formula & symmetry & case & experiment & functional & remark & result \\
\hline
InGaAl4N6 & Cm, monoclinic & - & - & PBEsol & - & cell volume per atom 11.4 Å^3/atom \\
tetragonal Sr3Ru2O7 & - & -1.2% uniaxial strain along [001] & - & PBEsol & - & net magnetic moment μ 0.31 μ_B/atom \\
ZrTiSi2 & Cmmm, orthorhombic & - & - & PET-OMAD-S (machine-learned potential) & - & cell volume per atom 15.9 Å^3/atom \\
CdSnSb2 & R3m, rhombohedral & +1.5% uniaxial strain along [1-100] & - & LDA & - & computed energy gap 0.00 eV \\
In2B2N3P & Pmm2 & - & - & rev-vdW-DF2 & - & D_calc 4.381 g/cm³; nearest-neighbor distance averaged over all atoms 1.834 angstrom; lattice parameter a 3.449 angstrom; unit-cell parameter b 6.372 angstrom; lattice parameter c 5.592 angstrom; mean distance between the indium site and the 3 closest atoms 1.930 angstrom \\
CaB6 & Pm-3m, cubic & - & - & PBEsol & - & min. optical phonon freq. at Γ (imag. as negative) 122.8 cm-1 \\
Ti2V2Si3Ge & Pm, monoclinic & -1% uniaxial strain along [010] & - & r2SCAN & - & cell volume per atom 14.1 Å^3/atom \\
W3MoS8 & Imm2, orthorhombic & - & - & PBE+D3(BJ) & doubtful & average electron effective mass 0.55 mₑ \\
Ge2N2O & Cmc2_1, orthorhombic & - & - & LDA & - & average electron effective mass 0.32 mₑ \\
Sn4Si4C5Ge3 & Pm, monoclinic & -0.75% biaxial strain in the (100) plane & - & r2SCAN & - & computed energy gap 0.00 eV \\
ZnTe & P6_3mc, hexagonal & at 4 GPa & ZnTe (sphalerite, F-43m) at ambient pressure: band gap 2.25 eV (at Γ) & HSE06@PBE & - & computed energy gap 2.62 eV \\
Ag2In & P63/mmc & - & - & LDA & doubtful: it includes the strain energy of another functional's geometry & E_form 0.02 eV per atom \\
Al4N3P & Pm & +1% biaxial strain in the (001) plane & - & PBE & - & longest N bond length in the first coordination shell 2.028 angstrom; ε_zz (z normal to the (001) plane) -0.664 % \\
W2AlN3 & P3m1, trigonal & - & - & PET-OMAD-S (machine-learned potential) & - & cell volume per atom 11.2 Å^3/atom \\
Mn5S4Se & Cm, monoclinic & - & - & MACE-MPA-0 (machine-learned potential) & - & cell volume per atom 23.5 Å^3/atom \\
VSeTe & - & sheet & - & LDA & - & highest spin magnetic moment among all atomic sites 0.605 μ_B \\
Sr2ZrRuO6 & P4/mmm, tetragonal & - & - & LDA & not the ground state & net magnetic moment μ 0.00 μ_B/atom \\
NbMnCoAl & F-43m, cubic & -0.5% biaxial strain in the (001) plane & - & MACE-MPA-0 (machine-learned potential) & without LO-TO splitting & ω_max(Γ) 328 cm-1 \\
Pb2NbRuO6 & P4/mmm, tetragonal & -2.25% biaxial strain in the (001) plane & - & PBE & - & computed energy gap 0.00 eV \\
MgCdTe2 & P3m1, trigonal & - & - & PBEsol & - & lattice parameter a 4.576 angstrom; lattice parameter c 7.463 angstrom; D_calc 4.810 g/cm³; nearest-neighbor distance averaged over all atoms 2.796 angstrom; minimum first-shell coordination distance d_min of Mg 2.786 angstrom; longest Mg bond length in the first coordination shell 2.798 angstrom \\
CsCl-type CaTl & - & +3.38% shear strain between [001] and [110] & - & PBE+D3(BJ) & - & density of states within about 0.2 eV of the Fermi energy 0.484 states/eV per atom; mean Fermi velocity ⟨v_F⟩ 9.283 10⁵ m/s; E(ε) − E(0) 3.499 meV atom⁻¹; shearing stress (τ) 1.154 GPa \\
Tl2As2SnS6 & P-3 & - & volume 25.17 Å³/atom (diffraction) & PBE & - & cell volume per atom 27.0 Å^3/atom \\
LaGdCuO4 & I4mm & - & - & SevenNet-l3i5 (machine-learned potential) & - & cell volume per atom 13.8 Å^3/atom \\
YF3 & Pnma, orthorhombic & - & - & PBE & - & computed energy gap 7.59 eV \\